Within optPBE-vdW, manganese aluminum boride MAB phase ((100) in-plane biaxial strain of +2.4%, no out-of-plane cell relaxation) is found to have an electronic density of states near the Fermi level (within about 0.2 eV) of 0.530 states/eV per atom, a spin polarization P close to the Fermi level of 50.72 %, a largest atomic spin magnetic moment of 0.492 μB, an E(ε) − E(0) of 13.69 meV per atom and a direction-averaged in-plane stress σip (positive for tension) of 9.416 GPa. Measurements on unstrained Mn2AlB2 (Cmmm) find an ordered moment of 0.71 μB (for Mn, 1.6 K, neutron powder diffraction). AlB2-type BaGa2 was studied in SOGGA11, where its electronic density of states near the Fermi level (within about 0.2 eV) equals 0.536 states/eV per atom, its Hill shear modulus equals 25.40 GPa, its polycrystalline Young's modulus (Hill) equals 59.77 GPa, its elastic tensor component C11 equals 77.11 GPa, its elastic tensor component C12 equals 19.08 GPa and its elastic tensor component C13 equals 7.12 GPa. CaZnSi (calcium zinc silicide) (space group P63/mmc) ((0001) plane strained biaxially by -2.25%) was studied in LAK, where its electronic density of states near the Fermi level (within about 0.2 eV) equals 0.219 states/eV per atom. Heusler Ru2SnZr was studied in DFT-PBEsol, where its electronic density of states near the Fermi level (within about 0.2 eV) equals 0.114 states/eV per atom. ZrNiSi2 (zirconium nickel silicide) (space group Pmn21) was studied in SCAN, where its electronic density of states near the Fermi level (within about 0.2 eV) equals 0.272 states/eV per atom. Sc2Ti2MoAl3 intermetallic (space group I-4m2) was studied in DFT-HSE06, where its electronic density of states near the Fermi level (within about 0.2 eV) equals 0.447 states/eV per atom. NbReSTe3 (space group P3m1) was studied in DFT-HSE06, where its electronic density of states near the Fermi level (within about 0.2 eV) equals 0.722 states/eV per atom. Within DFT-r2SCAN, bismuth-I (uniaxial [11-20] strain of -1.5%) (remark: doubtful: the k-mesh, or the interpolation on it, may be too coarse) is found to have an electronic density of states near the Fermi level (within about 0.2 eV) of 0.076 states/eV per atom. TiFe4Ir intermetallic (space group F-43m) (UUDD spin arrangement) was studied in DFT-PBEsol, where its electronic density of states near the Fermi level (within about 0.2 eV) equals 1.450 states/eV per atom, its largest atomic spin magnetic moment equals 1.350 μB and its energy difference E − E(ferromagnetic start) equals 98.30 meV per Fe atom. W2SnS6 (space group P3m1) (-2% biaxial strain in the (0001) plane) was studied in vdW-DF2, where its electronic density of states near the Fermi level (within about 0.2 eV) equals 0.094 states/eV per atom. Within LAK, ordered Zr0.8Ti0.2O (space group C2/m) is found to have an electronic density of states near the Fermi level (within about 0.2 eV) of 0.222 states/eV per atom. IrCu3 (space group C2/m) was studied in DFT-PBEsol, where its electronic density of states near the Fermi level (within about 0.2 eV) equals 0.674 states/eV per atom and its ⟨vF⟩ equals 3.917 10⁵ m/s.